Simulation summary

crystal	symmetry	case	experimental value	functional	remark	result
Lu2Pd2Pb	P4/mbm	neutral v_Lu, 30-atom supercell, referenced to the pure elements	-	PET-OMat-S (machine-learned potential)	-	defect formation energy 2.83 eV
WMoSi4	Cmmm	(010)-oriented surface, thickness t = 11.7 Å	-	PBEsol	-	electron work function 4.50 eV
InAl2P2As	P3m1	(11-20)-oriented surface, thickness t = 8.0 Å	-	RPBE	-	E_vac − E_CBM 4.03 eV
VSnS2Se2	Pm	free-standing 2D crystal, 1-layer slab	-	PBE+D3(BJ)	-	average DOS within approximately ±0.2 eV of the Fermi level 0.460 states/eV per atom
GaAlAsSb	R3m	-	-	SevenNet-0 (machine-learned potential)	-	modulus of rigidity (Hill average) 20.16 GPa; Young's modulus (Voigt–Reuss–Hill average) 53.19 GPa; C11 75.45 GPa; C12 34.95 GPa; C13 33.63 GPa; C33 87.37 GPa
rhombohedral ZnIn2S4	R3m	-	optical gap 2.99 eV (from a fit that assumes a direct allowed transition, at 91 K, by optical absorption, on a single crystal)	mBJ	-	computed maximum gap around the Fermi energy 0.773 eV; computed electronic gap between occupied and empty levels 0.773 eV
BNbO4	I41/amd	(110)-oriented surface, thickness t = 4.4 Å	-	PW91	-	E_vac − E_CBM 5.41 eV
La4Sb3	I-43d	neutral B interstitial, 28-atom cell, La-rich	-	WC	doubtful: it includes the strain energy of another functional's geometry	defect formation energy 1.53 eV
MgCdCl4	C2/m	-	-	HSE06	-	computed bandgap 5.33 eV
NaMnH4	Cmmm	(010)-oriented surface, thickness t = 10.2 Å	-	PBEsol	-	electron work function 4.54 eV
InGaSb2	Pmn21	(100) surface, 6.7 Å film	-	r2SCAN	-	E_vac − E_CBM 4.38 eV
PtSn4	Ccce	-	-	LDA	-	average DOS within approximately ±0.2 eV of the Fermi level 0.350 states/eV per atom